DFT results

Sr2Cd4AlInSi2 (space group C2)
functional: DFT-r2SCAN
lattice constant a: 6.356 Å
lattice constant b: 11.86 Å
lattice constant c: 6.342 Å
density: 5.720 g/cm³
mean distance to the nearest neighbour: 2.814 Å
β of the conventional cell: 92.29 °

ScZn2 (space group P6/mmm, No. 191), -1% equibiaxial strain in (0001)
functional: DFT-r2SCAN
lattice constant a: 4.264 Å
lattice constant c: 3.217 Å
density: 5.759 g/cm³
mean distance to the nearest neighbour: 2.622 Å
shortest distance from Zn to its first shell of neighbours: 2.462 Å
longest distance from Zn to its first shell of neighbours: 2.462 Å

orthorhombic GeS (space group Pnma), +0.8% uniaxial strain along [001]
functional: r2SCAN+rVV10
lattice constant a: 10.57 Å
lattice constant b: 3.596 Å
lattice constant c: 4.456 Å
density: 4.104 g/cm³
mean distance to the nearest neighbour: 2.421 Å
shortest distance from S to its first shell of neighbours: 2.421 Å
measured: GeS (orthorhombic layered, Pnma): a = 10.494, b = 3.642, c = 4.305 Å (single crystal, 300 K, single-crystal XRD, on the paper's own axes); unstrained GeS (Pnma): density 4.24 g/cm³ (single crystal, 298 K)

Cu2ZnGeTe4 (space group I-42m), -3% uniaxial strain along [110]
functional: DFT-r2SCAN
lattice constant a: 5.939 Å
lattice constant c: 12.18 Å
density: 5.996 g/cm³
mean distance to the nearest neighbour: 2.567 Å
shortest distance from Ge to its first shell of neighbours: 2.631 Å
longest distance from Ge to its first shell of neighbours: 2.647 Å
measured: unstrained Cu2ZnGeTe4 (I-42m): a = 5.999 Å (reported as stannite, Cu/Zn disorder likely, X-ray diffraction); unstrained Cu2ZnGeTe4 (stannite, I-42m): density 6.067 g/cm³ (300 K, X-ray)

Ba2Pd2Ag (space group C2/m, No. 12)
functional: DFT-r2SCAN
lattice constant a: 7.591 Å
lattice constant b: 9.455 Å
lattice constant c: 4.880 Å
density: 7.368 g/cm³
mean distance to the nearest neighbour: 2.996 Å
mean distance from Ba to its 15 nearest neighbours: 3.592 Å

B19 VPt, under uniaxial strain of +1.6% in the [010] direction
functional: DFT-r2SCAN
lattice constant a: 4.360 Å
lattice constant b: 2.724 Å
lattice constant c: 4.763 Å
density: 14.45 g/cm³
mean distance to the nearest neighbour: 2.666 Å
shortest distance from Pt to its first shell of neighbours: 2.666 Å
measured: VPt (Pmma): a = 4.42 Å (on the paper's own axes)

Ti2ZnGe3 (space group Amm2), -2% biaxial strain in the (100) plane
functional: DFT-r2SCAN
lattice constant a: 3.719 Å
lattice constant b: 3.598 Å
lattice constant c: 13.69 Å
density: 6.871 g/cm³
mean distance to the nearest neighbour: 2.604 Å
shortest distance from Ti to its first shell of neighbours: 2.609 Å

Pd6CuAu2Zn3 (space group Cmmm, No. 65), at 10 GPa
functional: DFT-r2SCAN
lattice constant a: 4.049 Å
lattice constant b: 12.15 Å
lattice constant c: 6.764 Å
density: 12.90 g/cm³
mean distance to the nearest neighbour: 2.578 Å
shortest distance from Pd to its first shell of neighbours: 2.526 Å

KCuCl2 (space group R-3m), +1% biaxial strain in the (0001) plane
functional: DFT-r2SCAN
lattice constant a: 4.821 Å
lattice constant c: 21.32 Å
density: 2.015 g/cm³
mean distance to the nearest neighbour: 2.355 Å
shortest distance from Cu to its first shell of neighbours: 2.092 Å
longest distance from Cu to its first shell of neighbours: 2.092 Å

yttrium dialuminide (YAl2) (space group P6/mmm, No. 191)
functional: DFT-r2SCAN
lattice constant a: 4.515 Å
lattice constant c: 3.580 Å
density: 3.755 g/cm³
mean distance to the nearest neighbour: 2.792 Å
shortest distance from Y to its first shell of neighbours: 3.162 Å
longest distance from Y to its first shell of neighbours: 3.580 Å
measured: YAl2 (Fd-3m): density 3.933 g/cm³ (X-ray density)

PdSb2 (space group Pnnm)
functional: DFT-r2SCAN
lattice constant a: 5.372 Å
lattice constant b: 6.578 Å
lattice constant c: 4.066 Å
density: 8.089 g/cm³
mean distance to the nearest neighbour: 2.665 Å
measured: PdSb2 (pyrite, Pa-3): density 8.625 g/cm³ (298 K)

ordered Ga0.5Al0.5N (space group R-3m, No. 166), at 9 GPa
functional: DFT-r2SCAN
lattice constant a: 2.889 Å
lattice constant c: 28.36 Å
density: 6.063 g/cm³
mean distance to the nearest neighbour: 2.034 Å
shortest distance from Ga to its first shell of neighbours: 2.065 Å
longest distance from Ga to its first shell of neighbours: 2.074 Å